Calculated properties

PBE predicts that RuCo₃Si₄ (R3, rhombohedral) has a DOS within ~0.2 eV of E_F of 0.636 states/eV per atom, a spin polarization around the Fermi energy of -30.26 % and a largest atomic spin magnetic moment of 0.199 μB.

PBE+D3(BJ) predicts that Li₃La (P4/mmm, tetragonal) has a calculated energy band gap of 0.00 eV.

LDA predicts that Pd₂Se₃S (P2₁, monoclinic) (remark: doubtful: it includes the strain energy of another functional's geometry) has an E_f of -0.24 eV atom⁻¹.

PET-OMat-S (machine-learned potential) gives Si₂CGe (P4̄m2, tetragonal) (+1% biaxial strain in the (001) plane) an E_strain of 1.164 meV atom⁻¹ and a mean in-plane normal stress in the tension-positive convention of 1.152 GPa.

PBE predicts that KMnSb (P4/nmm, tetragonal) has a net magnetic moment μ of 0.00 μB per atom.

HSE06@PBE gives monoclinic HfO₂ (+1% biaxial strain in the (010) plane) a calculated minimum direct band gap of 5.951 eV. When unstrained HfO2 (monoclinic, P21/c) is measured, the smallest direct gap is 5.61 eV (powder, 300 K, diffuse reflectance).

PBEsol predicts that CdSbS2Br (C2/m) (+3% uniaxial strain along [100], other dimensions held) has a calculated minimum direct band gap of 1.567 eV.

PBE+D3(BJ) gives As2P5I3 (Cm) (remark: doubtful) a DOS within ~0.2 eV of E_F of 0.270 states/eV per atom.

WC predicts that NbSSe (P-3m1) has a DOS within ~0.2 eV of E_F of 0.887 states/eV per atom.

PW91 gives ZrNi4Zn (F-43m) (+1.6% uniaxial strain along [001], other dimensions held) a DOS within ~0.2 eV of E_F of 0.623 states/eV per atom.

revTPSS gives CaPbTi2O6 (Pmm2) (remark: doubtful) a hole eff. mass (directional harmonic avg.) of 1.361 m0.

LAK gives Ti₃PdSi₄ (Pm, monoclinic) a DOS within ~0.2 eV of E_F of 0.589 states/eV per atom.

PBEsol predicts that Sr2ZrTiO6 (P4/mmm) has a G_H of 103.9 GPa, a Hill Young's modulus E_H of 259.9 GPa, an elastic tensor component C11 of 309.3 GPa, an elastic tensor component C12 of 127.0 GPa and an elastic tensor component C13 of 87.27 GPa.

PET-MAD-S 1.6 (machine-learned potential) predicts that a sheet of WMoO6 (remark: without LO-TO splitting) has a highest Γ-point phonon frequency of 1051 cm-1.

SevenNet-l3i5 (machine-learned potential) predicts that Mg₃Zn₂O₅ (R3̄m, rhombohedral) (-3% uniaxial strain along [1-100]) has a mean atomic volume of 9.7 Å³ per atom.

LDA gives Hf₂GeSiO₈ (I4̄, tetragonal) (at 12 GPa) a calculated energy band gap of 4.62 eV.